Computed values

Tl<sub>9</sub>GaTi<sub>3</sub>O<sub>12</sub> (P2<sub>1</sub>) was studied in r2SCAN, where its volume equals 20 Å³ per atom.
Within r2SCAN, BaSnAs<sub>2</sub> (C2/c) (non-spin-polarized) is found to have a volume of 32 Å³ per atom.
chalcopyrite ZnGeSb2 (I-42d) was studied in HSEsol, where its volume equals 28 Å³ per atom.
dolomite-type MgSn(BO<sub>3</sub>)<sub>2</sub> was studied in r2SCAN, where its volume equals 10 Å³ per atom. In experiments on it, the volume is 9.55 Å³/atom (diffraction).
Within HSE06, Cd11Si4O18F2 (P4mm) is found to have a volume of 13 Å³ per atom.
Hf<sub>2</sub>Zr<sub>3</sub>Ru<sub>4</sub>Pt<sub>2</sub> (I4/mmm) was studied in r2SCAN, where its volume equals 17 Å³ per atom.
Within r2SCAN, TaO (C2/m) is found to have a volume of 12 Å³ per atom. Experimentally, TaO (Fm-3m) has a volume of 10.81 Å³/atom (diffraction).
Within r2SCAN, CsMg<sub>4</sub>B<sub>3</sub>N<sub>6</sub> (P-1) is found to have a volume of 16 Å³ per atom.
Within r2SCAN+rVV10, chalcopyrite zinc tin nitride is found to have a volume of 13 Å³ per atom.
Within r2SCAN, Ti<sub>8</sub>C<sub>3</sub>N<sub>4</sub> (I4/mmm) is found to have a volume of 10 Å³ per atom.
cubic TaPaK2O6 (Fm-3m) was studied in r2SCAN, where its volume equals 15 Å³ per atom.
CuZr<sub>2</sub>O<sub>5</sub> (P-1) was studied in r2SCAN+U+rVV10, where its volume equals 11 Å³ per atom.
Li<sub>3</sub>Mg<sub>2</sub>NbO<sub>6</sub> (Fddd) was studied in r2SCAN, where its volume equals 9 Å³ per atom.
Within r2SCAN, BaCaSiO4 (Pnma) is found to have a volume of 14 Å³ per atom. Experimentally, BaCaSiO4 (P63mc) has a volume of 13.17 Å³/atom (diffraction).
KCr<sub>21</sub>S<sub>36</sub> (P-3m1) was studied in r2SCAN, where its volume equals 21 Å³ per atom.
Within r2SCAN, GdY<sub>7</sub>Si<sub>8</sub>O<sub>28</sub> (P1) is found to have a volume of 13 Å³ per atom.